Simulation summary

1. tetragonal RbAlF4 (space group I41/a, No. 88): DFT (PBE) calculated density 2.81 g cm⁻³, atomisation energy per atom 4.80 eV per atom
2. YRhPtSi2 (space group P4/nmm): DFT (r2SCAN) atomic volume 17 A^3/atom
3. orthorhombic NaAgMoO4 (space group Imma, No. 74): DFT (r2SCAN) computed band gap 2.6 eV
4. monoclinic Rb2AgInF6 (space group C2/c, No. 15): DFT (r2SCAN) calculated density 4.46 g cm⁻³, energy relative to the most stable decomposition products 40 meV per atom, atomisation energy per atom 3.77 eV per atom
5. βII-Li2FeSiO4: DFT (PBE) net spin moment 0.0 μB per atom
6. cubic Nd2N3 (space group I-43d, No. 220): r²SCAN+rVV10 bulk modulus K 153 GPa
7. B2O3 (space group Fmm2): hybrid DFT (HSE06) enthalpy of formation -2.5 eV per atom; vs experimental value: B2O3 (phase not stated): formation enthalpy -1272.8 kJ/mol, or -2.6383 eV/atom (298 K, crystalline)
8. tetragonal V5SiSb2 (space group I4/mcm, No. 140): DFT (r2SCAN) calculated density 6.94 g cm⁻³, energy relative to the most stable decomposition products 73 meV per atom, atomisation energy per atom 4.45 eV per atom, density of states at the Fermi level 0.57 per eV per atom
9. SrYb2O3 (space group P-3m1): r²SCANh computed smallest valence-to-conduction band separation at the same k-point 0.17 eV, calculated density 8.95 g cm⁻³, energy relative to the most stable decomposition products 20 meV per atom
10. GdCo2Be2 (space group I4/mmm): DFT (r2SCAN) net spin moment 0.0 μB per atom
11. ThCr2Si2-type SrCo2P2: DFT (PBE) atomic volume 17 A^3/atom; vs experimental value: volume 16.71 Å³/atom (diffraction)
12. hexagonal TlNi2SbTe2 (space group P63/mmc, No. 194), spin polarization neglected: DFT (r2SCAN) atomic volume 23 A^3/atom